Experiment gives NaH2PO2 (phase not stated) a formation enthalpy of -1.449 eV/atom (298 K). r²SCAN+rVV10 gives NaH$_{2}$PO$_{2}$ [C2/m] a formation energy per atom of -1.40 eV atom⁻¹. r2SCAN predicts that Rh$_{7}$Ni$_{2}$ [P$\bar{3}$1m] has a formation energy per atom of 0.04 eV atom⁻¹. r2SCAN gives Mn$_{2}$VAs$_{4}$ [C2/m] an As 4p electron count per atom (filled states) of 3.7 and an arsenic 4p band centre (filled states only, Fermi level at zero) of -3.23 eV. r²SCAN+rVV10 gives Hg$_{2}$AsF$_{6}$ [C2/m] a C44 of 12.5 GPa, a C55 of 1.7 GPa, a C66 of 4.5 GPa, a C15 of 2.8 GPa, a C25 of 0.6 GPa and a C35 of 0.7 GPa. When C5H5AuClNO (P-1) is measured, the volume is 12.81 Å³/atom (150 K, diffraction). r²SCAN+rVV10 predicts that C$_{5}$H$_{5}$AuClNO [P$\bar{1}$] has an atomic volume of 12.3 Å³/atom. r2SCAN predicts that Al$_{2}$PdCr [P4/mmm] has an absolute value of the nuclear quadrupole coupling constant of palladium of 71.1 MHz, a maximum palladium nuclear quadrupole resonance (NQR) frequency of 21.3 MHz, a principal EFG component V$_{zz}$ at the Al site of -0.73 ×10²¹ V/m², an asymmetry parameter η of the Al EFG tensor of 0.54, an absolute value of the nuclear quadrupole coupling constant of aluminum of 2.60 MHz and a maximum aluminum nuclear quadrupole resonance (NQR) frequency of 0.744 MHz. r2SCAN gives CsCr(SeO4)2 [P-3] a theoretical bandgap of 2.85 eV. r²SCAN+rVV10 shifted to the HSE06 gap predicts that BaGeSe$_{2}$ [C2/c] has a real part of the refractive index for E ∥ b at 589 nm of 2.87, an index of refraction at 589 nm along a principal axis tilted 15° from a of 2.95 and a refractive index at 589 nm at 16° to the c axis of 3.23. r2SCAN predicts that GaMg$_{2}$Sr$_{2}$ [C2/c] has an intensity reflection coefficient at 450 nm of 60 %, an intensity reflection coefficient at 550 nm of 63 %, an intensity reflection coefficient at 633 nm of 63 % and an intensity reflection coefficient at 650 nm of 64 %. r²SCAN+U gives FeLa$_{2}$CaO$_{6}$ [C2/m] a maximum integrated spin magnetization within an atomic sphere of 3.31 μ_B. r²SCAN+U shifted to the HSE06 gap gives Li2CrO2F [P-3m1] a long-wavelength index of refraction of 1.83, an ion-clamped dielectric constant of 3.36, a n(589 nm) of 1.86, a Δn (long-wavelength limit) of 0.113, a refractive-index anisotropy at 589 nm of 0.125 and a V-number of 39. r2SCAN predicts that In$_{3}$Pt$_{2}$Ba$_{4}$ [C2/m] has an intensity reflection coefficient at 450 nm of 41 %, an intensity reflection coefficient at 550 nm of 49 %, an intensity reflection coefficient at 633 nm of 54 % and an intensity reflection coefficient at 650 nm of 54 %. r²SCAN+rVV10 gives SI$_{2}$O$_{6}$ [C2/c] a bulk modulus B$_{0}$ of 38 GPa. r2SCAN gives GaAuCa [Pnma] a C44 of 38.5 GPa, a C55 of 23.2 GPa and a C66 of 21.5 GPa. r2SCAN predicts that Ir$_{5}$RuCr$_{6}$ [Immm] has a Cr 3d partial density of states at the Fermi level per eV per Cr atom of 1.21, a Ru 4d partial density of states at the Fermi level per eV per Ru atom of 1.27 and an Ir 5d partial density of states at the Fermi level per eV per Ir atom of 0.84. r²SCAN+rVV10 gives HgRb$_{2}$Se$_{2}$ [Ibam] a theoretical bandgap of 1.72 eV. r2SCAN predicts that Th$_{3}$YO$_{8}$ [C2/m] has a hull distance of 74 meV atom⁻¹, a cohesive energy of the solid of 7.60 eV atom⁻¹, a calculated density of 8.83 g/cm^3 and a SOC-corrected formation energy of -3.879 eV atom⁻¹. r²SCAN+rVV10 gives AgLa$_{2}$NaSe$_{4}$ [P2/m] a valence-band separation E$_{v1}$ − E$_{v2}$ of 0.13 eV. r2SCAN gives Rb2C3O3N3H [Cmcm] a m$_{e}$* along b of 1.3 m₀ and an electron m* (∥ c) of 6.0 m₀. r2SCAN gives InAu$_{2}$AgBa [I$\bar{4}$m2] a principal EFG component V$_{zz}$ at the In site of -7.56 ×10²¹ V/m², an asymmetry parameter η of the In EFG tensor of 0.00, an absolute value of the nuclear quadrupole coupling constant of indium of 141 MHz and a maximum indium nuclear quadrupole resonance (NQR) frequency of 23.5 MHz. r2SCAN gives CaLaInSn [Pmmm] an absolute value of the nuclear quadrupole coupling constant of lanthanum of 36.5 MHz, a maximum lanthanum nuclear quadrupole resonance (NQR) frequency of 7.80 MHz, a principal EFG component V$_{zz}$ at the In site of -19.1 ×10²¹ V/m², an asymmetry parameter η of the In EFG tensor of 0.24, an absolute value of the nuclear quadrupole coupling constant of indium of 356 MHz and a maximum indium nuclear quadrupole resonance (NQR) frequency of 59.1 MHz. r2SCAN predicts that PdRh$_{2}$Ta [P4/mmm] has a Re(ε) at 633 nm of 23 and an imaginary relative permittivity (2nk) at 633 nm of 38. r2SCAN predicts that Ga$_{4}$Zn$_{3}$PdY$_{2}$ [P$\bar{4}$m2] has a formation energy per atom of -0.58 eV atom⁻¹. r2SCAN gives YPt5Sn2 [Immm] a shear modulus of 53.1 GPa, a modulus of elasticity in tension of 143 GPa, a Poisson's ratio σ of 0.35, a calculated density of 14.2 g/cm^3, a bulk modulus of elasticity of 158 GPa and an A$_{U}$ of 0.59.